Simulation summary

Compound; Space group; Case; experimental value; Functional; Remark; Result
As2BIn; #115; -; -; PBE+D3(BJ); -; "shear modulus (VRH average) 41.67 GPa; Young's modulus (Voigt–Reuss–Hill average) 105.7 GPa; elastic modulus C11 130.8 GPa; elastic modulus C12 33.40 GPa; elastic modulus C13 53.37 GPa; elastic modulus C33 149.8 GPa"
Sc2MgO4; R3m; -; -; rigid-ion Morse (force field); -; "shear modulus (VRH average) 52.11 GPa; Young's modulus (Voigt–Reuss–Hill average) 141.2 GPa; elastic modulus C11 264.7 GPa; elastic modulus C12 197.7 GPa; elastic modulus C13 86.15 GPa; elastic modulus C33 226.1 GPa"
C2GePb3; #4; -; -; PET-MAD-S 1.6 (machine-learned potential); -; "shear modulus (VRH average) 33.57 GPa; Young's modulus (Voigt–Reuss–Hill average) 85.72 GPa; Poisson's ratio from the Hill-averaged bulk and shear moduli 0.277; longitudinal sound speed in the polycrystalline material 3.526 km/s; aggregate shear-wave velocity VS 1.959 km/s; ΘD (elastic) 229.3 K"
Cd2Mg5O7; #12; -; -; SevenNet-0 (machine-learned potential); -; "shear modulus (VRH average) 65.74 GPa; Young's modulus (Voigt–Reuss–Hill average) 171.0 GPa; Poisson's ratio from the Hill-averaged bulk and shear moduli 0.301; longitudinal sound speed in the polycrystalline material 6.801 km/s; aggregate shear-wave velocity VS 3.631 km/s; ΘD (elastic) 544.6 K"
ilmenite MgO3Sn; -; -; -; PET-OMat-S (machine-learned potential); -; "shear modulus (VRH average) 73.09 GPa; Young's modulus (Voigt–Reuss–Hill average) 186.6 GPa; elastic modulus C11 270.1 GPa; elastic modulus C12 112.6 GPa; elastic modulus C13 73.72 GPa; elastic modulus C33 210.2 GPa"
inverse perovskite Ba3OPb; -; -; -; optB88-vdW; -; "shear modulus (VRH average) 27.02 GPa; Young's modulus (Voigt–Reuss–Hill average) 65.85 GPa; elastic modulus C11 73.82 GPa; elastic modulus C12 21.59 GPa; elastic modulus C44 27.64 GPa; Poisson's ratio from the Hill-averaged bulk and shear moduli 0.219"
In2AlSbAs2; I-4m2; -; -; PBE; doubtful; "shear modulus (VRH average) 24.31 GPa; Young's modulus (Voigt–Reuss–Hill average) 62.56 GPa; elastic modulus C11 84.39 GPa; elastic modulus C12 26.99 GPa; elastic modulus C13 36.96 GPa; elastic modulus C33 69.46 GPa"
Ag2Ba2CSe; #187; -; -; PET-MAD-S 1.6 (machine-learned potential); -; "shear modulus (VRH average) 9.97 GPa; Young's modulus (Voigt–Reuss–Hill average) 27.67 GPa; elastic modulus C11 72.67 GPa; elastic modulus C12 64.43 GPa; elastic modulus C13 24.94 GPa; elastic modulus C33 40.45 GPa"
Al2AsGaP2; #8; -; -; GFN1-xTB (tight binding); -; "shear modulus (VRH average) 35.45 GPa; Young's modulus (Voigt–Reuss–Hill average) 90.55 GPa"
Hg5SSe7Zn3; #160; -; -; Stillinger-Weber (force field); -; "shear modulus (VRH average) 22.55 GPa; Young's modulus (Voigt–Reuss–Hill average) 60.04 GPa; elastic modulus C11 98.11 GPa; elastic modulus C12 46.45 GPa; elastic modulus C13 39.52 GPa; elastic modulus C33 88.56 GPa"
wurtzite CdTe; P63mc; -; "CdTe (F-43m): shear modulus 14.2 GPa; CdTe (zincblende, F-43m): Young's modulus 37 GPa"; MACE-MPA-0+D3(BJ) (machine-learned potential); -; "shear modulus (VRH average) 10.26 GPa; Young's modulus (Voigt–Reuss–Hill average) 28.24 GPa; elastic modulus C11 52.58 GPa; elastic modulus C12 35.34 GPa; elastic modulus C13 25.44 GPa; elastic modulus C33 65.14 GPa"
wurtzite CdSe; #186; -; shear modulus 15.3 GPa, Young's modulus 41 GPa (polycrystal, 298 K), C11 74.6 GPa (hexagonal, 298 K, ultrasound), C12 45.2 GPa (hexagonal, single crystal, constant electric field), C13 38.9 GPa (hexagonal, single crystal, 298 K); PBE+D3(BJ); -; "shear modulus (VRH average) 13.63 GPa; Young's modulus (Voigt–Reuss–Hill average) 37.53 GPa; elastic modulus C11 69.43 GPa; elastic modulus C12 43.98 GPa; elastic modulus C13 36.90 GPa"
Ba2CdHgS4; Pmn21; -; -; MACE-MPA-0 (machine-learned potential); -; "shear modulus (VRH average) 16.80 GPa; Young's modulus (Voigt–Reuss–Hill average) 43.11 GPa; Poisson's ratio from the Hill-averaged bulk and shear moduli 0.283; longitudinal sound speed in the polycrystalline material 3.279 km/s; aggregate shear-wave velocity VS 1.804 km/s; ΘD (elastic) 195.3 K"
Si4TiW; #38; -; -; MACE-MPA-0 (machine-learned potential); doubtful: it relaxed to a cell whose proportions differ from the given one's by over 8%; "shear modulus (VRH average) 72.08 GPa; Young's modulus (Voigt–Reuss–Hill average) 184.8 GPa; Poisson's ratio from the Hill-averaged bulk and shear moduli 0.282; longitudinal sound speed in the polycrystalline material 5.859 km/s; aggregate shear-wave velocity VS 3.227 km/s; ΘD (elastic) 446.9 K"
Hf3N8Si3; #5; -; -; MACE-MPA-0+D3(BJ) (machine-learned potential); -; "shear modulus (VRH average) 53.29 GPa; Young's modulus (Voigt–Reuss–Hill average) 145.1 GPa; Poisson's ratio from the Hill-averaged bulk and shear moduli 0.361; longitudinal sound speed in the polycrystalline material 5.713 km/s; aggregate shear-wave velocity VS 2.661 km/s; ΘD (elastic) 394.9 K"
O6PbRu2Sn; #123; -; -; PET-OMat-S (machine-learned potential); -; "shear modulus (VRH average) 48.29 GPa; Young's modulus (Voigt–Reuss–Hill average) 131.7 GPa; elastic modulus C11 222.6 GPa; elastic modulus C12 129.4 GPa; elastic modulus C13 127.7 GPa; elastic modulus C33 226.2 GPa"
InTe; #160; same cell size and shape as InSe; -; PBE+D3(BJ); doubtful; "shear modulus (VRH average) 18.29 GPa; Young's modulus (Voigt–Reuss–Hill average) 49.90 GPa; elastic modulus C11 82.48 GPa; elastic modulus C12 45.37 GPa; elastic modulus C13 47.39 GPa; elastic modulus C33 111.1 GPa"
zinc-blende GaP; #216; -; shear modulus 55.3 GPa (isotropic average of measured elastic constants), Young's modulus 140 GPa, C11 142 GPa (293 K), C12 63 GPa (cubic, single crystal, 298 K), C44 70.5 GPa (cubic, single crystal); RPBE+D3; -; "shear modulus (VRH average) 49.17 GPa; Young's modulus (Voigt–Reuss–Hill average) 122.8 GPa; elastic modulus C11 126.1 GPa; elastic modulus C12 59.27 GPa; elastic modulus C44 63.70 GPa"
ordered Sc0.5Ga0.5N; #156; same cell size and shape as InGaN2; -; MACE-MPA-0 (machine-learned potential); -; "shear modulus (VRH average) 44.91 GPa; Young's modulus (Voigt–Reuss–Hill average) 115.0 GPa; elastic modulus C11 163.0 GPa; elastic modulus C12 55.18 GPa; elastic modulus C13 46.14 GPa; elastic modulus C33 164.9 GPa"
ordered Mg0.5Zn0.5O; #31; -; -; r2SCAN; -; "shear modulus (VRH average) 46.57 GPa; Young's modulus (Voigt–Reuss–Hill average) 125.5 GPa"
CaHMgN; #119; -; -; PET-MAD-S 1.6 (machine-learned potential); -; "shear modulus (VRH average) 54.53 GPa; Young's modulus (Voigt–Reuss–Hill average) 130.7 GPa; elastic modulus C11 146.4 GPa; elastic modulus C12 68.18 GPa; elastic modulus C13 31.33 GPa; elastic modulus C33 111.1 GPa"
B4 MgSe; -; -; -; r2SCAN; -; "shear modulus (VRH average) 17.60 GPa; Young's modulus (Voigt–Reuss–Hill average) 47.30 GPa; elastic modulus C11 75.93 GPa; elastic modulus C12 41.84 GPa; elastic modulus C13 35.17 GPa"
ordered HgTe0.75Se0.25; #215; -; -; LDA; doubtful: the k-mesh, or the interpolation on it, may be too coarse; "shear modulus (VRH average) 11.99 GPa; Young's modulus (Voigt–Reuss–Hill average) 33.27 GPa; elastic modulus C11 57.75 GPa; elastic modulus C12 45.13 GPa; elastic modulus C44 18.40 GPa; Poisson's ratio from the Hill-averaged bulk and shear moduli 0.388"
CoPZr; #216; -; -; PET-OMat-S (machine-learned potential); -; "shear modulus (VRH average) 86.66 GPa; Young's modulus (Voigt–Reuss–Hill average) 222.2 GPa; elastic modulus C11 302.6 GPa; elastic modulus C12 103.7 GPa; elastic modulus C44 79.05 GPa; Poisson's ratio from the Hill-averaged bulk and shear moduli 0.282"